First-principles data

Task: estimate the SevenNet-l3i5 (machine-learned potential) result for NaInO (P4/mmm, #123).
Answer: bulk modulus 37 GPa

Q: What does DFT-LDA give for Co3Fe (Cmmm, #65) (remark: doubtful)?
A: The average volume per atom is 9.9 Å³ per atom.

Task: estimate the GGA-PBE result for R8 germanium.
Answer: average volume per atom 21.6 Å³ per atom
Experiment gives Ge (Fd-3m) a volume of 22.64 Å³/atom (298 K, diffraction).

Q: What does GGA-PBE give for In3P2As (I-4m2, #119)?
A: The aggregate shear-wave velocity V_S is 2.391 km s⁻¹ and the Debye temperature Θ_D from the average sound velocity is 262.1 K.

Task: estimate the rigid-ion Morse (force field) result for ordered Mg0.75Zn0.25O (C2/m, #12) (+1% equibiaxial strain in (001)) (remark: without LO-TO splitting).
Answer: highest phonon wavenumber at q = 0 (without LO–TO splitting) 684 cm⁻¹

Task: estimate the GGA-PBE result for B2 CoGa (Pm-3m).
Answer: average DOS within approximately ±0.2 eV of the Fermi level 0.621 states/eV per atom and average v_F 2.489 10⁵ m/s

Q: What does SevenNet-l3i5+D3(BJ) (machine-learned potential) give for ordered CuGa0.5Al0.5O2 (P2/m, #10)?
A: The bulk modulus is 164 GPa.

Task: estimate the DFT-LDA result for ordered AlP0.8Sb0.1As0.1 (Pm, #6).
Answer: theoretical band gap E_g 0.35 eV

Task: estimate the GGA-PBE result for CuMgSrP2 (P3m1, #156).
Answer: lowest q = 0 optical phonon frequency ν_opt (minus sign if imaginary) 107.0 cm⁻¹

Q: What does GGA-PBEsol give for NbTaO5 (P21/m, #11) (+1.5% shear deformation between [001] and [010]) (remark: doubtful)?
A: The hole effective mass (harmonic mean over directions) is 2.443 mₑ.

Q: What does GGA-PBEsol give for ordered Sn0.25Ge0.25Si0.5O2 (Pmmm, #47)?
A: The CBM effective mass is 0.29 mₑ.

Task: estimate the GGA-PBEsol result for VMoC2 (R-3m).
Answer: average DOS within approximately ±0.2 eV of the Fermi level 0.554 states/eV per atom and average v_F 5.177 10⁵ m/s

Task: estimate the GGA-PBE result for Pb2F2ClBr (P4mm) (+3% uniaxial strain along [100]).
Answer: theoretical band gap E_g 3.00 eV

Task: estimate the GGA-PBE result for SnCu3 (Pmmn, #59).
Answer: average volume per atom 14.7 Å³ per atom
In experiments on SnCu3 (Pmmn), the volume is 14.05 Å³/atom (diffraction).

Q: What does GGA-PBEsol give for HfGeTi2O8 (P2) (+2.4% biaxial strain in the (001) plane, other dimensions held)?
A: The E(ε) − E(0) is 17.81 meV per atom and the mean in-plane stress σ_∥ (positive = tensile) is 9.843 GPa.

Q: What does MS2 give for MoVGeSi3 (Amm2, #38) (remark: doubtful: it includes the strain energy of another functional's geometry)?
A: The formation energy from the elements is -0.28 eV per atom.